Simulation summary

LuCr4Si2 in Pnnm, (120) facet; r2SCAN; surface energy: 1.9 J/m²
KMgAs in P4/nmm; HSE06; calculated least direct gap: 2.07 eV; calculated band gap with spin-orbit coupling: 1.94 eV
AgMn2GaTe4 in C2, (110) surface; r²SCAN+rVV10 (remark: may be polar); surface energy: 0.6 J/m²
Ni3Ga2As in Pnma, (001) surface, no spin; r2SCAN; work function: 4.7 eV
AuGeNbO5 in Cm; r2SCAN; volume: 14 Å³ per atom
AlMo4N5 in R-3m; r2SCAN; net moment: 0.0 μB per atom
ZrSnGe in Cmcm; r2SCAN; volume: 23 Å³ per atom
ferroelectric lithium metatantalate in R3c; r2SCAN; volume: 11 Å³ per atom [experiment: volume = 10.57 Å³/atom (293 K, diffraction)]
Cs3Mn3GaAsF9 in P2; HSE06; mean altermagnetic splitting in HSE06: 0.083 eV
NbFe6Ga5 in Cmmm; BEEF-vdW; largest atomic moment: 1.77 μB; magnetisation: 0.00 T; size of the spin polarisation at Fermi level: 0.00 %
Fe in Im-3m, no spin; r2SCAN; density: 9.14 g/cm³; cohesive energy: 3.61 eV/atom; states at Fermi level: 2.646 per eV per atom [experiment: Fe (Im-3m): cohesive energy = 4.28 eV per atom; Fe (bcc, Im-3m): density = 7.9 g/cm³ (298 K)]
anatase iridium(IV) oxide in I41/amd; r2SCAN; density: 10.30 g/cm³; cohesive energy: 4.90 eV/atom; states at Fermi level: 0.578 per eV per atom [experiment: IrO2 (tetragonal, P42/mnm): density = 11.7 g/cm³ (298 K), cohesive energy = 4.6736 eV per atom (0 K)]
TaCoB2 in Cmcm; r2SCAN; density: 11.61 g/cm³; cohesive energy: 6.87 eV/atom; states at Fermi level: 0.263 per eV per atom
Ba2CuTe3 in Cmcm; r2SCAN; net moment: 0.0 μB per atom
Sr6CoRuSi in P-1; r2SCAN; largest atomic moment: 1.64 μB; magnetisation: 0.00 T; size of the spin polarisation at Fermi level: 0.00 %; lead of parallel spins over the best other order: -18 meV per magnetic atom
LaAl4Si3 in R-3m; r2SCAN; net moment: 0.0 μB per atom
YScS3 in Pnma; the RPA on a reaction (on r²SCAN's orbitals, with some energies from r²SCAN) (remark: with the correction of another form of a product); energy given off on taking up O2 by the RPA: 5.86 eV per molecule
Gd2NF3 in Ibam, (110) facet; r2SCAN (remark: may be polar); surface energy: 1.4 J/m²
BiTi2O5 in C2/m; r²SCAN+U+rVV10; calculated band gap: 1.6 eV
Ag2ZnRuO4 in C2/m; r2SCAN; density: 7.47 g/cm³; energy above competing phases: 31 meV/atom; cohesive energy: 3.99 eV/atom
HgReCl6 in C2; r²SCAN+rVV10; volume: 26 Å³ per atom
Ga3AlO3 in P21/c; r2SCAN; energy of formation: -1.9 eV per atom
MgNb2N4 in Ima2; r2SCAN; density: 5.10 g/cm³; energy above competing phases: 59 meV/atom; cohesive energy: 5.95 eV/atom
SrScAlTiO6 in Pc; r2SCAN; volume: 11 Å³ per atom
PbCuF4 in I4/mcm; r²SCAN+U; net moment: 0.0 μB per atom
Hf3PtC2 in P63/mmc, (10-10) facet; r2SCAN; surface energy: 2.0 J/m²
Na2BeCl4 (sodium tetrachloroberyllate) in Pnma; r²SCAN0; energy of formation: -2.0 eV per atom [experiment: Na2BeCl4 (phase not stated): formation enthalpy = -1324.2 kJ/mol, or -1.9606 eV/atom (298 K)]
AgZrNSe in Pmmn; r2SCAN; net moment: 0.0 μB per atom
ordered Ba0.4Sr0.6O in P-1; r2SCAN; calculated band gap: 3.2 eV
YMgAuO3 in R-3m; r2SCAN; net moment: 0.0 μB per atom
FeB-type YPt in Pnma; r2SCAN; bulk modulus: 111 GPa
PdScAlTe5 in P-1; r²SCAN+rVV10; density: 5.93 g/cm³; energy above competing phases: 131 meV/atom; cohesive energy: 3.73 eV/atom; states at Fermi level: 0.26 per eV per atom